crystal & space group & method & result & measured \\
\hline
Mo₂Ti₂Hf & R3̄m & PBE & enthalpy of formation -0.09 eV atom⁻¹ & - \\
alpha-GaF₃ & - & PBE & modulus of elasticity in shear 43 GPa; Young's modulus 92 GPa & - \\
AuIn3 & Pm-3m & r2SCAN & volume 25.0 Å^3/atom & - \\
CoKCsO₃ & P2₁/m & r2SCAN+U & total magnetic moment per atom 0.00 μB per atom & - \\
Bi₂Li₇S₃Br₇ & P3m1 & r2SCAN+D4 & density 3.95 g/cm3; formation energy with respect to competing phases 28 meV atom⁻¹ & - \\
Pb₂Ir & I4/mmm & PBE & total magnetic moment per atom 0.08 μB per atom & - \\
BiGeOsO₆ & P312 & r2SCAN & volume 12.5 Å^3/atom & - \\
ThMn2B2 & Fddd & r2SCAN & largest atomic magnetic moment 2.25 μ_B; saturation magnetisation μ_0M_s 0.00 T; absolute spin polarisation at the Fermi level 0.0 %; lowest energy among non-FM spin configurations, referenced to FM -35.6 meV per magnetic atom & - \\
CuSr₂F₆ & P2₁ & PBEsol & total magnetic moment per atom 0.00 μB per atom & - \\
Au₄La₃Si₄ & Pmmn & r2SCAN & volume 21.8 Å^3/atom & - \\
NiFe₆MnN₂ & Fm3̄m & r2SCAN & enthalpy of formation -0.06 eV atom⁻¹ & - \\
GdYPb & P63/mmc & r2SCAN & volume 28.9 Å^3/atom & - \\
Li₉SbAs₂ & I4/mmm & DD-r2SCANH with spin-orbit coupling & calculated band gap E_g 1.79 eV & - \\
TlCuSe & P4/nmm & HSEsol & volume 22.5 Å^3/atom & - \\
MgY₂N & P6₃/mmc & r2SCAN & largest atomic magnetic moment 0.12 μ_B; saturation magnetisation μ_0M_s 0.14 T; absolute spin polarisation at the Fermi level 8 %; lowest energy among non-FM spin configurations, referenced to FM 41 meV per magnetic atom & - \\
alpha-UO3 & P-3m1 & HSE06 & calculated band gap E_g 3.09 eV & UO3 (P-3m1): band gap 2.26 eV (film, UV-vis spectroscopy) \\